Q: What does HSE06+D3(BJ) give for In₄PbGe₃Te₄ (space group Pm) (biaxially strained by +2.25% in the (001) plane)?
A: The cell volume per atom is 32.0 Å³ per atom.

Q: What does PET-OMAD-S+D3(BJ) (machine-learned potential) give for CO2 (space group Pa-3)?
A: The cell volume per atom is 14.7 Å³ per atom.
In experiments on CO2 (Pa-3), the volume is 14.82 Å³/atom (150 K, diffraction).

Task: estimate the DFT-PBEsol result for WAg₁₂ (space group Im3̄).
Answer: cell volume per atom 17.2 Å³ per atom

Task: estimate the r2SCAN+rVV10 result for Ti2ZrMoSe8 (space group P2/m) (remark: doubtful).
Answer: cell volume per atom 22.9 Å³ per atom

Task: estimate the EAM (force field) result for FePt6Ni (space group P4/mmm) (-2% biaxial strain in the (001) plane).
Answer: cell volume per atom 13.7 Å³ per atom

Q: What does DFT-PBEsol give for SrRu₂GeAs (space group Cm) (remark: doubtful: it relaxed to a cell whose proportions differ from the given one's by over 8%)?
A: The cell volume per atom is 18.7 Å³ per atom.

Q: What does r2SCAN+D3(BJ) give for C₂₂H₈NiO₆S₁₂ (space group P2₁/c)?
A: The cell volume per atom is 14.0 Å³ per atom.
Experimentally, it has a volume of 14.38 Å³/atom (290 K, diffraction).

Task: estimate the DFT (r2SCAN) result for ordered Sn₀.₄Ge₀.₆Se (space group Immm).
Answer: cell volume per atom 24.2 Å³ per atom